Computed values

| Crystal | Symmetry | Case | Theory | Cell volume per atom [Å³ per atom] | measured |
|---|---|---|---|---|---|
| NaCl-type SnS | - | - | GGA-PBEsol | 23.7 | volume = 24.39 Å³/atom (diffraction) |
| rhombohedral Ni₃Cu₃Sn₂ | R3m | P = 4.5 GPa | GGA-PBEsol | 12.7 | - |